According to HSE, ZrOsIrAl intermetallic (F4̄3m, No. 216) (on the lattice of TiOsIrAl) has a calculated minimum direct band gap of 1.360 eV.
According to DD-RSH-CAM, SnS₂ (tin sulfide) (Pna2₁, No. 33) has a calculated minimum direct band gap of 3.505 eV. In experiments on SnS2 (P-3m1), the smallest direct gap is 2.88 eV (optical measurement).
According to MS2, GaAl2P2Sb (I-4m2) (+2% biaxial strain in the (001) plane) has a calculated minimum direct band gap of 1.349 eV.
According to LDA, SrCaTi2N4 (P4mm) has a calculated minimum direct band gap of 0.599 eV.
At the DD-RSH-CAM level, CdMg₂O₈Pt₂Zn (Imm2, No. 44) shows a calculated minimum direct band gap of 3.991 eV.
According to DD-r²SCANH, Al₂O₈Si₂Sr (P3̄, No. 147) has a calculated minimum direct band gap of 9.130 eV.
According to RS-DDH, CN (Pnnm, No. 58) has a calculated minimum direct band gap of 6.397 eV.
At the r²SCAN level, ZnHfO3 (R3c) shows a calculated minimum direct band gap of 4.236 eV.
According to HSE, AlB₂Ga₂P₅ (R3m, No. 160) (at 1.5 GPa) has a calculated minimum direct band gap of 1.994 eV.
At the evGW0@r²SCAN level, CsHO (Cmc2₁, No. 36) shows a calculated minimum direct band gap of 6.517 eV.
At the HISS+SOC level, Au2CaGeSe2Te2 (C2) (on the lattice of Au2CaSiSe2Te2) shows a calculated minimum direct band gap of 0.381 eV.
At the HSE level, Al₂PSb (Pmn2₁, No. 31) shows a calculated minimum direct band gap of 1.134 eV.